Computed values

Formula	Symmetry	Case	Theory	Remark	Result	experimental value
Cu2ZnSnS4	I-42m	+2.25% biaxial strain in the (110) plane, other dimensions held	DFT-PBEsol	-	mean NN distance 2.334 Å; smallest first-neighbour distance of zinc 2.366 Å; largest Zn–ligand distance in the first coordination shell 2.380 Å	-
ordered InAs0.5Sb0.5	P-4m2	-	DFT (LDA)	-	cell volume per atom 30.5 A^3/atom	-
NbWS4	P-6m2	-	vdW-DF-cx	doubtful: it includes the strain energy of another functional's geometry	formation energy -1.18 eV atom⁻¹	-
FeNi3Si2	P-3m1	-	DFT-PBE	-	cell volume per atom 11.0 A^3/atom	-
ordered W0.75Mo0.25O3	P4mm	biaxially strained by +1.6% in the (001) plane	PET-OMat-S (machine-learned potential)	-	cell volume per atom 14.6 A^3/atom	-
In7P5As2	R3m	+2.4% uniaxial strain along [0001]	DFT-PBEsol	-	lattice constant a 4.177 Å; unit-cell edge length c 73.74 Å; crystal density 4.955 g cm⁻³; mean NN distance 2.576 Å; smallest first-neighbour distance of phosphorus 2.566 Å; largest P–ligand distance in the first coordination shell 2.579 Å	-
AgSbCl4	P-1	-	vdW-DF-C09	-	formation energy -0.76 eV atom⁻¹	-
Ba2YTaO6	P4/mmm	[110] axis strained by +2%, remaining dimensions unchanged	HSE06@PBE	-	computed minimum vertical band gap 4.338 eV	unstrained Ba2YTaO6 (Fm-3m): band gap = 4.6 eV (powder, diffuse reflectance)
In3Cu5O4	C2/m	-	DFT-PBE	-	density of states within about 0.4 eV of the Fermi energy 0.190 states/eV per atom; shear modulus (VRH average) 7.44 GPa; isotropic Young's modulus in the Voigt–Reuss–Hill (VRH) scheme 21.20 GPa	-
ordered PdGe0.4Si0.6	C2/m	external pressure of 2 GPa	DFT (LDA)	doubtful: the average over energy may be far from the value at the Fermi level itself, and can even change the other way	density of states within about 0.2 eV of the Fermi energy 0.326 states/eV per atom	-
fcc Ag	-	-	DFT-PBEsol	-	total DOS at the Fermi energy 0.265 states/eV per atom; average v_F 14.21 10⁵ m/s; shear modulus (VRH average) 35.07 GPa; isotropic Young's modulus in the Voigt–Reuss–Hill (VRH) scheme 95.77 GPa; single-crystal elastic constant C12 106.1 GPa; single-crystal elastic constant C44 53.44 GPa	shear modulus = 28.6 GPa, Young's modulus = 79 GPa (fcc), C12 = 93 GPa (single crystal, 300 K), C44 = 44.8 GPa (single crystal, 293 K, ultrasonic)
ordered Y3Sc0.5Al0.5N4	P2/m	[100] axis strained uniaxially by +1.5%	DFT-PBEsol	-	largest Sc–ligand distance in the first coordination shell 2.361 Å; average transverse strain -0.333 %	-
ordered Hf0.25Ti0.75O2	P2	biaxially strained by +2.25% in the (001) plane	DFT-PBE	-	lattice constant a 4.777 Å; unit-cell parameter b 5.756 Å; unit-cell edge length c 4.915 Å; crystal density 5.531 g cm⁻³; mean NN distance 1.909 Å; smallest first-neighbour distance of oxygen 1.868 Å	-
AlB3N2Sb2	P3m1	-	DFT (LDA)	-	cell volume per atom 14.2 A^3/atom	-
Na2Be2O3	P21/c	+3.38% [001]/[010] shear strain	DFT-PBEsol	-	mean NN distance 1.799 Å; smallest first-neighbour distance of sodium 2.182 Å; largest Na–ligand distance in the first coordination shell 2.319 Å	-
Cd2Bi2O7	Fd-3m	-	MACE-MPA-0 (machine-learned potential)	-	cell volume per atom 14.5 A^3/atom	-
HfSiO4	F-43m	-	DFT-PBEsol	doubtful: it includes the strain energy of another functional's geometry	formation energy -2.98 eV atom⁻¹	HfSiO4 (hafnon (zircon structure), I41/amd): formation enthalpy = -2050.6 kJ/mol (298 K, drop solution calorimetry)
FeCoSi4	R-3m	[1-100] axis strained uniaxially by +1.2%	vdW-DF	-	computed band gap 0.00 eV	-
BaSr2Zr3O9	Cmmm	-	WC	-	cell volume per atom 14.3 A^3/atom	-
ScBN2	Pna21	at 5 GPa	DFT-r2SCAN	-	H − H(P3m1) -508.4 meV per atom	-
LaCrGe3	P63/mmc	[11-20] axis strained by +3%, remaining dimensions unchanged	vdW-DF-cx	-	density of states within about 0.2 eV of the Fermi energy 0.425 states/eV per atom; spin polarization P close to the Fermi level -22.20 %; max. atomic spin moment m_s 1.604 μB	unstrained LaCrGe3 (hexagonal perovskite, P63/mmc): ordered moment = 1.4 μB (for Cr, 5 K, neutron powder diffraction)
cubic InN	-	-	DFT-PBEsol	-	cell volume per atom 15.5 A^3/atom	InN (P63mc): volume = 15.39 Å³/atom (diffraction)
Cd3SSeTe	P3m1	(0001) biaxial strain, ε_∥ = +3%, ε_⊥ = 0	DFT-r2SCAN	without LO-TO splitting	highest Γ-point phonon frequency 253 cm-1	-
Sc2InAlO6	P-6m2	-	DFT-PBEsol	-	formation energy -2.88 eV atom⁻¹	-